Relaxed structures from a DFT study of C on Al's site in MgAl2O4 (Fd-3m)

They can include metastable forms and reference structures, such as a clean host or a free molecule. Learned potentials proposed many of the starting structures, and made any amorphous part.

A periodic cell (Al23CMg12O48, charge -3), relaxed in HSE06 with forces of up to 0.52 eV/Å left:
84
Lattice="-8.0847 -4.0424 4.0424 -4.0424 4.0424 8.0847 -4.0424 8.0847 -4.0424" pbc="T T T"
Al -3.985 6.086 -2.064
O -5.94 6.218 -1.974
O -9.944 4.031 -0.151
O -5.996 7.998 -0.159
Al -8.058 4.065 -0.068
Al -6.016 6.056 -0.111
O -4.143 6.266 -0.145
Al -1.995 2.071 0.017
O -6.151 4.128 -0.004
O -7.943 5.941 -0.034
O -3.933 1.928 0.083
Mg -7.16 1.041 0.97
Mg -11.096 5.025 1.019
Mg -7.065 9.144 0.977
O -6.052 5.94 1.693
O -8.301 7.989 1.744
O -7.927 4.197 1.846
Al -8.056 6.198 1.822
O -3.941 0.141 1.883
O -2.142 1.949 1.902
Al -6.056 4.079 1.928
Al -2.005 0.032 2.002
Al -10.121 0.086 1.997
O -10.143 2.044 1.973
Al -4.056 2.051 1.981
O -5.96 2.151 2.082
O -4.145 3.95 2.088
Al -10.069 8.112 2.056
O -8.15 -0.092 2.18
O -12.263 4.032 2.168
O -9.969 6.134 2.158
Mg -5.064 -0.948 3.037
Mg -9.062 3.175 3.048
Mg -5.288 7 3.127
C -7.506 6.267 3.695
O -10.268 7.937 3.848
O -4.145 2.17 3.882
O -5.933 3.911 3.893
O -8.157 -1.904 3.962
O -9.934 -0.085 3.987
Al -8.081 0.038 4.043
Al -6.068 2.036 4.015
Al -4.044 4.07 4.012
O -6.227 0.163 4.105
O -7.978 1.989 4.148
Al -12.18 4.063 4.058
Al -10.237 6.148 4.064
O -10.262 4.201 4.189
O -12.123 5.94 4.175
O -7.88 10.3 4.234
O -5.898 8.369 4.255
O -8.439 6.142 4.599
Mg -11.152 1.049 4.967
Mg -11.111 9.119 5.029
Mg -6.887 4.985 5.213
O -7.995 0.165 5.914
O -6.183 1.969 5.942
O -3.946 4.183 5.932
O -12.11 4.129 5.977
O -10.368 5.948 6.02
Al -8.098 2.049 6.053
Al -10.187 4.065 6.072
Al -12.205 6.055 6.09
O -12.263 7.998 6.11
O -10.025 2.151 6.157
O -8.214 3.939 6.188
O -14.078 6.224 6.17
O -7.857 8.344 6.234
O -5.895 6.217 6.254
Mg -9.042 7.061 6.908
Mg -9.072 -0.961 7.055
Mg -5.019 3.023 7.098
O -8.223 2.161 7.973
O -10.026 3.954 7.977
O -12.242 6.264 7.956
Al -10.132 2.052 8.064
Al -8.103 4.067 8.073
Al -14.178 6.1 8.124
O -10.229 0.14 8.171
O -12.025 1.925 8.19
O -6.187 4.184 8.173
O -10.218 1.948 9.975
Al -10.106 0.034 10.103
Al -12.114 2.065 10.124

A periodic cell (Al23CMg12O48, charge -2, net moment 1 μB), relaxed in DD-RSH-CAM with forces of up to 0.26 eV/Å left:
84
Lattice="-8.0847 -4.0424 4.0424 -4.0424 4.0424 8.0847 -4.0424 8.0847 -4.0424" pbc="T T T"
Al -3.995 6.027 -2.024
Al -6.036 8.042 -2.004
O -5.938 6.164 -1.888
O -9.892 3.99 -0.106
O -4.167 6.212 -0.052
O -5.975 7.938 -0.093
Al -2.002 1.999 0.016
Al -8.028 4.015 -0.021
Al -6.023 6.017 0.031
O -3.918 1.87 0.138
O -6.135 4.105 0.093
O -7.907 5.926 0.171
Mg -6.824 9.346 0.843
Mg -7.13 0.989 1.018
Mg -11.104 4.97 1.023
O -3.928 0.079 1.937
O -7.917 4.018 1.871
O -6.072 5.775 1.933
O -2.133 1.872 1.952
O -10.144 1.951 1.998
Al -4.03 1.98 2.029
Al -6.004 3.957 1.999
O -5.93 2.081 2.149
O -4.116 3.871 2.131
Al -8.033 5.811 2.114
O -9.932 6.196 2.065
O -8.372 8.652 2.114
O -8.139 -0.156 2.206
O -12.253 3.973 2.217
C -7.575 7.784 2.285
Mg -5.118 7.084 3.047
Mg -5.038 -1.043 3.106
Mg -9.08 3.078 3.1
O -4.151 2.137 3.924
O -5.923 3.885 3.941
O -8.279 5.788 3.884
O -10.269 7.864 3.85
O -8.179 -1.962 3.962
O -9.945 -0.162 3.984
Al -8.098 -0.019 4.044
Al -4.036 4.044 4.048
Al -6.076 2.01 4.077
Al -12.136 4.029 4.077
Al -10.059 6.074 4.051
O -6.174 0.119 4.216
O -7.977 1.908 4.161
O -10.283 4.126 4.191
O -12.09 5.901 4.201
O -5.894 8.287 4.278
O -7.848 10.308 4.284
Mg -11.126 0.983 5.011
Mg -11.073 9.085 5.041
Mg -7.058 5.014 5.081
O -8.048 0.121 5.915
O -6.284 1.96 5.984
O -3.912 4.146 5.956
O -12.026 4.158 5.997
O -10.212 5.944 5.954
Al -6.232 0 6.13
Al -8.129 2.045 6.066
Al -10.138 4.045 6.077
Al -12.103 6.073 6.086
Al -14.109 8.106 6.111
Al -6.092 8.102 6.056
O -10.015 2.124 6.186
O -8.232 3.927 6.209
O -5.936 6.145 6.203
O -13.987 6.242 6.218
O -12.202 7.997 6.172
O -7.871 8.277 6.233
Mg -9.041 7.063 7.043
Mg -9.057 -1.009 7.085
Mg -5.015 2.985 7.106
O -8.223 2.125 7.987
O -10.009 3.918 7.994
O -12.174 6.213 7.953
Al -10.116 2.018 8.099
Al -8.093 4.02 8.109
O -10.211 0.093 8.213
O -12.009 1.889 8.209
O -6.184 4.132 8.219
Al -14.145 6.047 8.159
O -10.207 1.904 10.009
Al -12.128 2.009 10.132

A periodic cell (Al23CMg12O48, charge -3), relaxed in DD-RSH-CAM:
84
Lattice="-8.0847 -4.0424 4.0424 -4.0424 4.0424 8.0847 -4.0424 8.0847 -4.0424" pbc="T T T"
Al -3.979 6.083 -2.058
O -5.937 6.215 -1.967
O -9.933 4.025 -0.155
O -5.993 7.993 -0.163
Al -8.054 4.064 -0.071
Al -6.014 6.058 -0.105
O -4.148 6.267 -0.146
Al -1.993 2.073 0.016
O -6.154 4.139 0.002
O -7.943 5.935 -0.028
O -3.927 1.925 0.087
Mg -7.16 1.042 0.974
Mg -11.103 5.012 1.012
Mg -7.071 9.139 0.973
O -6.055 5.939 1.691
O -8.32 7.978 1.713
O -7.921 4.198 1.837
Al -8.068 6.199 1.808
O -3.939 0.147 1.883
O -2.144 1.946 1.897
Al -6.054 4.082 1.929
Al -2.003 0.03 2.006
Al -10.114 0.087 2
O -10.142 2.044 1.974
Al -4.054 2.056 1.981
Al -10.077 8.111 2.048
O -5.955 2.158 2.086
O -4.147 3.952 2.09
O -9.978 6.132 2.149
O -8.153 -0.094 2.188
O -12.267 4.026 2.175
Mg -5.065 -0.946 3.041
Mg -9.061 3.179 3.048
Mg -5.283 7.009 3.127
C -7.54 6.247 3.682
O -10.288 7.923 3.833
O -4.147 2.173 3.877
O -5.923 3.908 3.902
O -8.161 -1.905 3.959
O -9.928 -0.087 3.985
Al -8.083 0.042 4.042
Al -6.069 2.042 4.017
Al -4.043 4.068 4.014
O -6.241 0.173 4.1
Al -12.183 4.06 4.06
Al -10.249 6.14 4.059
O -7.973 1.998 4.154
O -10.275 4.199 4.191
O -12.119 5.932 4.176
O -7.863 10.321 4.249
O -8.458 6.097 4.562
Mg -11.146 1.052 4.968
Mg -11.114 9.113 5.023
Mg -6.894 4.994 5.211
O -7.997 0.171 5.904
O -6.183 1.962 5.944
O -3.937 4.187 5.932
O -12.101 4.139 5.973
O -10.368 5.951 6.015
Al -8.096 2.052 6.052
Al -10.187 4.071 6.07
Al -12.202 6.055 6.089
O -12.266 7.992 6.113
O -10.02 2.161 6.165
O -8.208 3.934 6.202
O -14.072 6.225 6.169
O -7.846 8.343 6.237
O -5.89 6.212 6.257
Mg -9.045 7.07 6.926
Mg -9.07 -0.961 7.057
Mg -5.012 3.027 7.103
O -12.236 6.272 7.949
O -8.228 2.165 7.971
O -10.023 3.953 7.974
Al -10.135 2.055 8.067
Al -8.1 4.069 8.077
Al -14.166 6.098 8.127
O -10.23 0.146 8.175
O -12.025 1.919 8.197
O -6.185 4.187 8.183
O -13.956 4.336 8.314
O -10.221 1.946 9.974
Al -10.103 0.032 10.105
Al -12.111 2.067 10.128

A periodic cell (Al23CMg12O48, charge -3), relaxed in r2SCAN with forces of up to 0.33 eV/Å left:
84
Lattice="-8.0847 -4.0424 4.0424 -4.0424 4.0424 8.0847 -4.0424 8.0847 -4.0424" pbc="T T T"
Al -3.992 6.078 -2.072
O -5.941 6.217 -1.973
O -4.141 6.257 -0.152
O -5.996 7.995 -0.156
O -9.946 4.028 -0.147
Al -8.058 4.066 -0.065
Al -6.015 6.052 -0.11
Al -1.997 2.075 0.014
O -6.15 4.123 -0.007
O -7.942 5.941 -0.034
O -3.935 1.93 0.085
Mg -7.162 1.039 0.971
Mg -11.094 5.029 1.02
Mg -7.057 9.15 0.978
O -6.039 5.932 1.691
O -8.298 7.998 1.744
Al -8.047 6.207 1.826
O -3.94 0.141 1.887
O -2.14 1.948 1.902
Al -6.054 4.075 1.928
O -7.928 4.202 1.851
Al -2.004 0.031 2.003
Al -10.124 0.079 1.996
O -10.148 2.043 1.968
Al -4.055 2.051 1.983
O -5.963 2.147 2.084
O -4.144 3.95 2.089
Al -10.066 8.124 2.06
O -8.155 -0.085 2.18
O -12.259 4.027 2.161
O -9.965 6.14 2.161
Mg -5.063 -0.948 3.041
Mg -9.066 3.18 3.046
Mg -5.297 6.997 3.122
C -7.491 6.28 3.691
O -4.147 2.167 3.883
O -5.934 3.911 3.895
O -10.25 7.942 3.854
O -8.158 -1.904 3.966
O -9.941 -0.079 3.987
Al -8.085 0.041 4.044
Al -6.073 2.035 4.017
Al -4.044 4.068 4.011
O -6.229 0.161 4.106
O -7.984 1.992 4.145
Al -12.179 4.056 4.054
Al -10.23 6.149 4.07
O -10.264 4.2 4.188
O -12.119 5.938 4.175
O -7.885 10.298 4.226
O -5.894 8.368 4.251
O -8.433 6.129 4.587
Mg -11.152 1.052 4.973
Mg -11.106 9.122 5.03
Mg -6.896 4.993 5.203
O -7.994 0.159 5.919
O -6.185 1.974 5.943
O -3.945 4.187 5.932
Al -8.099 2.048 6.05
O -12.113 4.123 5.979
O -10.367 5.943 6.024
Al -10.186 4.063 6.074
Al -12.206 6.054 6.093
O -12.26 8 6.109
O -10.025 2.15 6.159
O -8.213 3.937 6.189
O -14.076 6.227 6.167
O -7.868 8.33 6.213
O -5.898 6.216 6.251
Mg -9.048 7.056 6.912
Mg -9.074 -0.964 7.059
Mg -5.025 3.025 7.091
O -8.222 2.16 7.972
O -10.026 3.956 7.979
O -12.242 6.265 7.958
Al -10.133 2.054 8.067
Al -8.103 4.069 8.075
Al -14.18 6.099 8.115
O -10.227 0.141 8.175
O -12.028 1.926 8.191
O -6.185 4.187 8.174
O -10.218 1.949 9.979
Al -10.105 0.035 10.105
Al -12.116 2.07 10.126

A periodic cell (Al23CMg12O48, charge -2, atomic moments summing to 0.6 μB), relaxed in r2SCAN:
84
Lattice="-8.0847 -4.0424 4.0424 -4.0424 4.0424 8.0847 -4.0424 8.0847 -4.0424" pbc="T T T"
Al -3.979 6.058 -2.067
O -5.926 6.2 -1.966
O -5.977 7.987 -0.152
O -9.936 3.999 -0.144
Al -8.058 4.045 -0.066
Al -5.999 6.051 -0.106
O -4.124 6.25 -0.131
Al -1.98 2.055 0.015
O -6.154 4.126 0.028
O -7.93 5.93 -0.035
O -3.922 1.915 0.087
Mg -7.127 1.026 0.985
Mg -11.071 5.018 1.023
Mg -7.058 9.13 0.982
O -6.066 5.95 1.722
Al -8.021 6.164 1.795
O -8.257 7.949 1.804
O -3.925 0.13 1.894
O -2.13 1.927 1.903
Al -6.039 4.068 1.941
O -7.922 4.216 1.873
Al -1.988 0.015 2.001
Al -10.11 0.061 2.012
O -10.123 1.999 1.956
Al -4.04 2.04 1.985
O -5.952 2.145 2.096
O -4.136 3.946 2.092
Al -10.043 8.107 2.068
O -8.138 -0.108 2.174
O -12.235 4.007 2.162
O -9.909 6.105 2.182
Mg -5.053 -0.971 3.023
Mg -9.054 3.138 3.039
Mg -5.152 7.05 3.046
C -7.511 6.368 3.755
O -4.146 2.162 3.894
O -5.935 3.94 3.884
O -10.229 7.919 3.861
O -8.141 -1.926 3.956
O -9.914 -0.107 3.987
Al -8.059 0.015 4.043
Al -6.057 2.024 4.016
Al -12.157 4.052 4.044
Al -4.026 4.06 4.011
O -6.192 0.14 4.125
Al -10.259 6.138 4.068
O -7.962 1.969 4.151
O -10.213 4.213 4.18
O -12.111 5.93 4.166
O -5.938 8.281 4.238
O -7.876 10.257 4.232
O -8.349 6.195 4.642
Mg -11.126 1.024 4.967
Mg -11.093 9.103 5.034
Mg -6.846 4.87 5.286
O -7.967 0.136 5.922
O -6.169 1.968 5.941
O -3.948 4.169 5.926
O -12.065 4.134 5.961
O -10.33 5.953 6.004
Al -8.092 2.018 6.058
Al -10.156 4.056 6.07
Al -12.182 6.054 6.088
O -12.247 7.976 6.116
O -10.013 2.135 6.156
O -8.221 3.923 6.192
O -14.059 6.201 6.171
O -5.894 6.198 6.226
O -7.855 8.315 6.249
Mg -9.051 7.068 6.969
Mg -9.074 -0.977 7.051
Mg -4.999 3.005 7.107
O -8.206 2.146 7.975
O -10.014 3.939 7.977
O -12.235 6.228 7.963
Al -10.117 2.032 8.069
Al -8.095 4.052 8.089
Al -14.18 6.053 8.11
O -10.217 0.119 8.176
O -12.018 1.917 8.178
O -6.177 4.17 8.162
O -10.206 1.929 9.977
Al -10.096 0.018 10.104
Al -12.099 2.049 10.118
